Calculated properties

## rhombohedral YMg2AsO6 (space group R3, no. 146), R3 ordering, 54% unlike pairs
mBEEF results
calculated band gap: 4.29 eV

## Sn4Pb2STe5 (space group P3m1), +1.5% uniaxial strain along [11-20]
hybrid DFT (HSE06) results
lattice constant a: 4.534 Å
lattice constant c: 21.69 Å
density: 6.712 g/cm³
mean distance to the nearest neighbour: 2.988 Å
shortest distance from S to its first shell of neighbours: 2.654 Å
longest distance from S to its first shell of neighbours: 3.271 Å

## TiMnV4Mo2 (space group Pmmn)
DFT (r2SCAN) results
lattice constant a: 3.017 Å
lattice constant b: 4.382 Å
lattice constant c: 16.79 Å
density: 7.458 g/cm³
mean distance to the nearest neighbour: 2.523 Å
shortest distance from Ti to its first shell of neighbours: 2.660 Å

## trigonal IrTa2O6 (space group P-3m1, no. 164), with the lattice vectors of Ru2IrO6
DFT (LDA) results
calculated band gap: 0.00 eV

## hexagonal PdZrMg (space group P-62m, no. 189)
SevenNet-l3i5 (machine-learned potential) results
shear modulus (Hill average): 11.58 GPa
Young's modulus (Hill average): 33.48 GPa
elastic constant C11: 111.9 GPa
elastic constant C12: 93.00 GPa
elastic constant C13: 103.1 GPa
elastic constant C33: 108.8 GPa

## monoclinic TaPtF6 (space group C2/m, no. 12)
SevenNet-0 (machine-learned potential) results
remark: doubtful: it includes the strain energy of another functional's geometry
energy of formation: -2.19 eV per atom

## tetragonal Ta5HfSi4 (space group P4/m, no. 83)
PET-OMat-S (machine-learned potential) results
bulk modulus: 196 GPa

## TiAuB (space group P-3m1)
MACE-MPA-0 (machine-learned potential) results
remark: without LO-TO splitting
top optical phonon: 762 cm⁻¹

## trigonal Pt4NbSe8Te2 (space group P3m1, no. 156), at 0.5 gigapascals
r2SCAN+D3(BJ) results
lattice constant a: 3.732 Å
lattice constant c: 27.45 Å
density: 8.829 g/cm³
mean distance to the nearest neighbour: 2.558 Å
shortest distance from Pt to its first shell of neighbours: 2.508 Å
longest distance from Pt to its first shell of neighbours: 2.617 Å

## Ta5Cr4 (space group I4/mmm)
SOGGA results
density of states within about 0.2 eV of the Fermi level: 0.883 states/eV per atom

## monoclinic Pt3Fe4Mn (space group Pm, no. 6), biaxially strained by +1% in the (001) plane
DFT (r2SCAN) results
density of states within about 0.4 eV of the Fermi level: 0.677 states/eV per atom
largest spin moment on one atom: 3.871 μB
energy relative to the unstrained cell: 2.469 meV/atom
mean in-plane stress, positive in tension: 2.870 GPa

## hexagonal Ni3V4 (space group P6/mmm, no. 191)
r2SCAN+rVV10 results
energy of formation: -0.19 eV per atom

## orthorhombic Ga4B3P7 (space group Imm2, no. 44), with the lattice vectors of Al4B3P7
DFT (r2SCAN) results
mean electron mass: 0.33 electron masses

## rhombohedral Al3SbO7 (space group R3m, no. 160), with the lattice vectors of Al3PO7
DD-r2SCANH results
calculated band gap: 4.68 eV

## InB6N4As3 (space group Imm2), -0.8% biaxial strain in the (010) plane
PET-OMAD-S (machine-learned potential) results
energy relative to the unstrained cell: 1.704 meV/atom
mean in-plane stress, positive in tension: -3.304 GPa

## Kr (space group P63/mmc), at 8 GPa
rev-vdW-DF2 results
hole mass (harmonic mean over directions): 1.036 m_e

## trigonal Sn2PbTe3 (space group P-3m1, no. 164)
HSEsol results
calculated band gap: 0.36 eV

## triclinic ordered Mg0.8Zn0.2S0.2Se0.8 (space group P1, no. 1), uniaxial strain ε = -3% along [001]
BLYP results
hole mass (harmonic mean over directions): 0.540 m_e

## cubic Mo2Ta (space group Fd-3m, no. 227)
r2SCAN+rVV10 results
density of states within about 0.2 eV of the Fermi level: 0.937 states/eV per atom

## C6H23N3NiO7S (space group P-1)
vdW-DF-cx results
net moment: 0.05 μB per atom

## cubic ordered NiSi0.5Ge0.5 (space group Fm-3m, no. 225)
DFT-PBEsol results
density of states within about 0.2 eV of the Fermi level: 0.403 states/eV per atom
mean Fermi velocity: 6.354 10⁵ m/s

## CsScS2 (space group P63/mmc)
hybrid DFT (HSE06) results
mean electron mass: 0.52 electron masses

## triclinic C4H8N3O4As (space group P1, no. 1), at 0.5 gigapascals
rVV10 results
remark: doubtful
mean electron mass: 4.43 electron masses

## Al6C3N2 (space group R-3m)
SCAN+rVV10 results
volume: 11.1 Å³ per atom
experiment: volume 11.08 Å³/atom (diffraction)

## monoclinic Ni3Pt4Co3Mn2 (space group P2/m, no. 10), +4.5% biaxial strain in (001), no Poisson relaxation
DFT (r2SCAN) results
density of states within about 0.4 eV of the Fermi level: 0.815 states/eV per atom
spin polarisation near the Fermi level: -59.97 %
largest spin moment on one atom: 3.852 μB

## orthorhombic GeAsSe (space group Pnna, no. 52), uniaxial strain ε = +1.5% along [100]
TPSSh results
calculated smallest direct gap: 2.298 eV

## monoclinic ordered Al0.5Ga0.5NbO4 (space group Cm, no. 8)
evGW@r2SCAN results
calculated band gap: 6.28 eV

## orthorhombic CuMo6Ti5 (space group Immm, no. 71)
BEEF-vdW results
remark: doubtful: it includes the strain energy of another functional's geometry
energy of formation: 0.05 eV per atom

## B3Al5As3Sb5 (space group R3m)
DFT (LDA) results
remark: doubtful: it includes the strain energy of another functional's geometry
energy of formation: 0.10 eV per atom

## Sc2Rh4ZnAl (space group P4/mmm)
DFT-PBEsol results
remark: without LO-TO splitting
top optical phonon: 348 cm⁻¹

## rhombohedral Ag2Ta2C (space group R-3m, no. 166)
SevenNet-l3i5 (machine-learned potential) results
volume: 15.8 Å³ per atom

## trigonal Zn2MgSe2Te (space group P3m1, no. 156)
hybrid DFT (HSE06) results
calculated band gap: 1.37 eV